Calculated properties

[LDA] Al₃GaS₆ [Cm, No. 8]: CBM effective mass = 0.47 m_0
[r²SCAN] Mg₂InAl₃O₈ [C2/m, No. 12], point defect Co_Al (4-fold site), site fraction 1/6: a = 10.12 Å, b = 5.803 Å, lattice parameter c = 5.960 Å, ⟨d_NN⟩ (dopant site, 4-fold coordination) = 1.886 Å, atomic volume change ΔΩ/Ω_0 = 1.134 %
[mTASK] TaNb3P4 [Cm]: calculated VBM–CBM gap = 0.0 eV
[PBEsol] BaIrGe [P2₁3, No. 198], point defect Cs_Ba, site fraction 1/8: density of electronic states g(E) within roughly 0.4 eV on either side of the Fermi level = 0.612 states/eV per atom
[HSE06] YOs₂Si₂(100) surface [I4/mmm, No. 139], 4.1 Å thick film: density of electronic states g(E) within roughly 0.2 eV on either side of the Fermi level = 0.723 states/eV per atom
[PBEsol] Na₂LaRuO₆ [I4/mmm, No. 139]: V/N = 15 Å³ per atom
[PBEsol] NiMoB [P4/nbm, No. 125]: density of electronic states g(E) within roughly 0.4 eV on either side of the Fermi level = 0.731 states/eV per atom
[HSE12s] GaSb [R-3m]: calculated smallest direct gap = 0.799 eV; vs measured: GaSb (F-43m): band gap = 0.8 eV (80 K, optical absorption edge)
[HSE06] stannite-type Cu₂HgSnTe₄, point defect Zr_Hg, site fraction 1/4: calculated E_gap (HOMO-LUMO) = 0.000 eV, net spin magnetisation per cell = 0.000 μB
[HSE06] Au₃Ag₂Sn₂(110) surface [C2/m, No. 12], 7.6 Å thick film (remark: doubtful: it includes the strain energy of another functional's geometry): surface formation energy = 0.5 J m⁻²
[r²SCAN] MgMnBi₂S₄Cl₂(010) surface [C2/m, No. 12], 5.7 Å thick film (remark: not the ground state): magnetization M = 0.5 Bohr magnetons per atom
[r²SCAN] ScMn2Al5 [I4/mmm], (100) surface, 9.8 Å film: magnetization M = 0.8 Bohr magnetons per atom